{"formula": "CeI4O12", "sg": "P4_2/n", "xc": "r2SCAN+rVV10", "mean atomic volume [Å3/atom]": 15.0, "experimental value": "volume 15.34 Å³/atom (diffraction)"}
{"formula": "La4Sb2PN2", "sg": "C2/m", "xc": "r2SCAN+rVV10", "mean atomic volume [Å3/atom]": 29.3}
{"formula": "Gd2O2(CO3)", "sg": "Cmcm", "xc": "r2SCAN meta-GGA", "mean atomic volume [Å3/atom]": 12.7}
{"formula": "Ti2Rb5F12", "sg": "P1", "xc": "r2SCAN+U", "mean atomic volume [Å3/atom]": 19.3}
{"formula": "C32H30Cl4N4O4", "sg": "P-1", "xc": "r2SCAN+rVV10", "mean atomic volume [Å3/atom]": 10.4}
{"formula": "SrY5Mg6", "sg": "Immm", "xc": "r2SCAN meta-GGA", "mean atomic volume [Å3/atom]": 29.0}
{"formula": "RbScGeBr6", "sg": "P312", "xc": "r2SCAN+rVV10", "mean atomic volume [Å3/atom]": 35.0}
{"formula": "Ga2HgLi8", "sg": "R-3m", "xc": "r2SCAN meta-GGA", "mean atomic volume [Å3/atom]": 16.2}